Computed values

DFT (PBE) run on ordered In₀.₆Ga₀.₄P [I4̄m2], -1.2% uniaxial strain parallel to [100] finished: volume = 24.0 Å³/atom
DFT (PBEsol) run on Ge₂Sb₂SeTe₄ [Cm] finished: volume = 29.2 Å³/atom
DFT (PBE) run on C3Hf3N8 [Imm2] finished: volume = 10.4 Å³/atom
MACE-MPA-0 (machine-learned potential) run on TiWCo₄ [F4̄3m], (111) biaxial strain, ε = +2.25% finished: volume = 12.5 Å³/atom
DFT (r2SCAN) run on cubic copper(I) telluride finished: volume = 19.1 Å³/atom
PET-OMat-S+D3(BJ) (machine-learned potential) run on ZrSnO₄ [P3̄m1], (0001) biaxial strain, ε = +0.75% finished: volume = 14.0 Å³/atom
DFT (LDA) run on Cr3MnSi4 [R3], +1.6% biaxial strain in the (0001) plane finished: volume = 11.6 Å³/atom
GFN1-xTB (tight binding) run on AlB₅N₆ [Amm2], P = 4 GPa finished: volume = 9.1 Å³/atom
DFT (r2SCAN) run on Ga3AlAs4 [P3m1], +1.2% uniaxial strain along [0001] finished: volume = 23.0 Å³/atom
DFT (PBEsol) run on ordered Cd₀.₂₅Zn₀.₇₅O [P3m1] finished: volume = 12.8 Å³/atom
GFN1-xTB (tight binding) run on 2H-silicon carbide [P6₃mc], (101̄0) biaxial strain, ε = +1.5% finished: volume = 11.6 Å³/atom [experiment: unstrained SiC (P63mc): volume 10.34 Å³/atom (diffraction)]
BKS (force field) run on silica (SiO₂) [C2/m] finished: volume = 8.7 Å³/atom [experiment: SiO2 (P3221): volume 12.55 Å³/atom (diffraction)]
SCAN run on ordered BeSe₀.₅S₀.₅ [P4̄m2] finished: volume = 15.7 Å³/atom
r²SCAN+D4 run on Au3Cu [Pm-3m], +1% uniaxial strain along [001] finished: volume = 16.0 Å³/atom [experiment: unstrained Au3Cu (Pm-3m): volume 15.58 Å³/atom (diffraction)]
DFT (PBE) run on vanadium nitride (VN) [P6̄2m] finished: volume = 9.3 Å³/atom [experiment: VN (Fm-3m): volume 8.79 Å³/atom (diffraction)]
RPBE run on CoPt [Pm3̄m] finished: volume = 14.0 Å³/atom [experiment: CoPt (P4/mmm): volume 13.34 Å³/atom (diffraction)]
r²SCAN+D3(BJ) run on NbMo₃S₇Se [Pm], (001) biaxial strain, ε = +1.5% finished: volume = 18.9 Å³/atom
PET-MAD-S 1.6 (machine-learned potential) run on cubic perovskite barium titanate, -1% uniaxial strain parallel to [111] finished: volume = 12.7 Å³/atom [experiment: unstrained BaTiO3 (Pm-3m): volume 12.86 Å³/atom (diffraction)]
DFT (r2SCAN) run on Ta₅NbC₃ [Cm], (100) biaxial strain, ε = -3% finished: volume = 13.3 Å³/atom
PET-MAD-S 1.6 (machine-learned potential) run on Na₂KS₃ [Amm2] finished: volume = 25.1 Å³/atom
DFT (PBEsol) run on ordered Hf₀.₅Ti₀.₅N [P4/mmm] finished: volume = 10.4 Å³/atom
MACE-MPA-0+D3(BJ) (machine-learned potential) run on Y₂InGaO₆ [P6̄m2] finished: volume = 13.5 Å³/atom
DFT (r2SCAN) run on antifluorite lithium selenide [Fm3̄m], (110) biaxial strain, ε = +1.5% finished: volume = 18.5 Å³/atom [experiment: unstrained Li2Se (Fm-3m): volume 18.05 Å³/atom (diffraction)]
PET-OMat-S (machine-learned potential) run on Fe₃Co [P4/mmm] finished: volume = 11.5 Å³/atom
PET-OMat-S+D3(BJ) (machine-learned potential) run on Tl2Al2SSe3 [P3m1], -1.6% uniaxial strain along [1-100] finished: volume = 25.9 Å³/atom
PET-MAD-S 1.6 (machine-learned potential) run on ordered Zr₀.₂Ti₀.₈N [Immm] finished: volume = 10.1 Å³/atom
DFT (LDA) run on ordered Sn₀.₅Ge₀.₅Te₂ [Cmc2₁] finished: volume = 29.5 Å³/atom
DFT (PBEsol) run on TaWC [P3m1] finished: volume = 12.9 Å³/atom
PBE+D3(BJ) run on BiNbTe₄ [P6̄m2] finished: volume = 28.0 Å³/atom
DFT (r2SCAN) run on Ti₂Ni₂GeSi [P2₁/m], (010) biaxial strain, ε = +1% finished: volume = 13.5 Å³/atom
DFT (r2SCAN) run on ZrMoN₂ [P4/mmm] finished: volume = 11.1 Å³/atom
MACE-MPA-0 (machine-learned potential) run on ordered Zr₀.₄Ti₀.₆N [C2/m], P = 3 GPa finished: volume = 10.6 Å³/atom